Calculated properties

mBEEF run on YLi3Sb2 in #164 finished: average volume per atom = 20.9 Å³ per atom
HSE06 run on PbGe9 in #160 finished: electronic DOS in a window of about ±0.2 eV centered on the Fermi energy = 0.043 states/eV per atom
HSE06 run on BiCdO2I in #107 finished: heat of formation = -1.00 eV atom⁻¹
PET-MAD-S 1.6 (machine-learned potential) run on Rh5Ti in #65 finished: heat of formation = -0.44 eV atom⁻¹
HSE06 run on MoIrNiZn in I-4m2, on the lattice of TaIrNiZn finished: electronic DOS in a window of about ±0.2 eV centered on the Fermi energy = 0.154 states/eV per atom, spin polarization ratio near the Fermi energy = 52.34 %, largest atomic spin magnetic moment = 0.806 μB
r2SCAN+D3(BJ) run on Ga2Mg2Se3Te2 in #164 finished: average volume per atom = 25.7 Å³ per atom
HSE06 run on Pb3CdSSeTe2 in #8 finished: heat of formation = -0.51 eV atom⁻¹
vdW-DF2 run on ZnNa2OTe in #123 finished: lowest optical phonon frequency at Γ (imaginary shown as negative) = -60.30 1/cm, optical reflectance for 589 nm light = 23.05 %, n(589 nm) = 2.300, optical constant k at λ = 589 nm = 1.032, n(193 nm) = 1.617, optical constant k at λ = 193 nm = 1.480
HSE06 run on ordered K1.5Rb0.5GeAs2 in #8, uniaxial strain ∥ [100]: -2% finished: calculated direct band gap = 1.797 eV
r²SCAN run on PtPdSi in F-43m finished: electronic DOS in a window of about ±0.2 eV centered on the Fermi energy = 0.447 states/eV per atom, average vF = 6.694 10⁵ m/s
PET-OMAD-S (machine-learned potential) run on In2LiAsTe2 in #119 (remark: without LO-TO splitting) finished: highest Γ-point phonon frequency = 341 1/cm
r²SCAN run on ordered SnS0.4Se0.4Te0.2 in #160, +2.4% equibiaxial strain in (10-10), other strain components zero (remark: doubtful: the cells may differ in a second way, such as a distortion that only some of them made, so their differences needn't come from the stated change; without LO-TO splitting) finished: highest Γ-point phonon frequency = 215 1/cm
PET-OMat-S (machine-learned potential) run on kotulskite (palladium monotelluride) in #194, -0.5% (0001) biaxial strain (remark: without LO-TO splitting) finished: highest Γ-point phonon frequency = 163 1/cm
GGA-PBEsol run on AlNiRuSc in #216 finished: lowest optical phonon frequency at Γ (imaginary shown as negative) = 193.8 1/cm
GGA-PBEsol run on Ga2Y4N in #139 (remark: doubtful) finished: ab-plane electron-phonon resistivity at 300 K = 176.4 μΩ·cm, phonon resistivity ρph parallel to c at T = 300 K = 73.08 μΩ·cm, electron-phonon mass enhancement parameter λ = 0.439, electron mean free path (EMFP) at 300 K = 3.271 nm
HSE06 run on SnPd5 in #155 finished: calculated electronic band gap = 0.00 eV
PET-OMat-S (machine-learned potential) run on Pt4YMg in #216 finished: bulk elastic modulus = 159 GPa
HSE06 run on Mo2H in #141 finished: electronic DOS in a window of about ±0.4 eV centered on the Fermi energy = 0.529 states/eV per atom, Hill-averaged shear modulus GH = 89.33 GPa, polycrystalline Young's modulus (Hill) = 240.1 GPa, single-crystal elastic constant C11 = 421.7 GPa, single-crystal elastic constant C12 = 179.0 GPa, single-crystal elastic constant C13 = 171.6 GPa
HSE06 run on palladous sulfate (PdSO4) in #15 finished: calculated electronic band gap = 3.22 eV
optB86b-vdW+U run on Cu6SiO8 in #216 finished: total magnetic moment per atom = 0.40 μB per atom
r2SCAN+D3(BJ)-ATM run on Lu3ScN2O3 in Cm (remark: doubtful: it includes the strain energy of another functional's geometry) finished: enthalpy of mixing ΔH_mix from the C2/m end members Lu4N2O3 and Sc4N2O3 = 4.748 meV atom⁻¹
r²SCAN run on ordered Sr0.5Ca0.5PdGa in #164, cell parameters taken from SrCaAu2Ga2 finished: electronic DOS in a window of about ±0.2 eV centered on the Fermi energy = 0.609 states/eV per atom
GLLB-SC run on CN in #58, +1% (010) biaxial strain finished: calculated direct band gap = 5.855 eV
GGA-PBEsol run on TaLaCa2O6 in #148 finished: calculated electronic band gap = 3.82 eV
vdW-DF-C09 run on LaIrAl3 in I4mm finished: heat of formation = -0.66 eV atom⁻¹
HSE06 run on ordered In0.5Al0.5N in #166, at p = 6 GPa finished: calculated electronic band gap = 3.37 eV; vs measured: In0.5Al0.5N (alloy, wurtzite, P63mc): optical gap 2.56 eV (film, sputtered on sapphire, degenerate n-type 10^20-10^21 cm-3, Burstein-Moss shifted)
GGA-PBEsol run on barium molybdate(VI) (BaMoO4) in #141 finished: bulk elastic modulus = 56 GPa; vs measured: BaMoO4 (scheelite, I41/a): bulk modulus 56 GPa (high-pressure synchrotron powder X-ray diffraction)
HSE06 run on Al2Zn2Sr in #123 (remark: without LO-TO splitting) finished: highest Γ-point phonon frequency = 273 1/cm
SevenNet-l3i5 (machine-learned potential) run on In2Al2GaSb4As in Imm2 finished: heat of formation = -0.17 eV atom⁻¹
r2SCAN+rVV10 run on MoNi3 in Pmmm finished: electronic DOS in a window of about ±0.2 eV centered on the Fermi energy = 0.972 states/eV per atom, average vF = 3.055 10⁵ m/s
GGA-PBEsol run on Bi2SrS4 in #63 (remark: doubtful) finished: orientationally averaged electronic relative permittivity εr,∞ = 11.51, direction-averaged n(0) = 3.392
HSE06 run on Cd4SnSe5 in Imm2 finished: calculated direct band gap = 1.883 eV